First-principles data

In6AlSb7 (R3m), -2% uniaxial strain along [0001] by DFT-PBEsol -> volume 34 Å³ per atom
Rb2InBiCl6 (R3) by MACE-MPA-0 (machine-learned potential) -> volume 37 Å³ per atom
rock-salt InAs (Fm-3m), at 1 GPa by DFT-r2SCAN -> volume 23 Å³ per atom [observed: InAs (F-43m) at ambient pressure: volume 27.79 Å³/atom (diffraction)]
calcium hydride (Fm-3m) by mBEEF -> volume 14 Å³ per atom [observed: CaH2 (Pnma): volume 12.23 Å³/atom (293 K, diffraction)]
Ag3P11 (Cm), at 4.5 GPa by DFT-r2SCAN -> volume 19 Å³ per atom [observed: Ag3P11 (Cm) at ambient pressure: volume 20.31 Å³/atom (diffraction)]
C3H2F6O4S2 (P2_1), at 4 GPa by MACE-MPA-0+D3(BJ) (machine-learned potential) (remark: doubtful: it relaxed to a cell whose proportions differ from the given one's by over 8%) -> volume 11 Å³ per atom [observed: C3H2F6O4S2 (P21) at ambient pressure: volume 13.13 Å³/atom (294 K, diffraction)]
CaIr2In7 (I4/mmm) by DFT-r2SCAN -> volume 23 Å³ per atom
Al2GeSe (I-42d), -1.6% biaxial strain in the (001) plane by optB88-vdW -> volume 24 Å³ per atom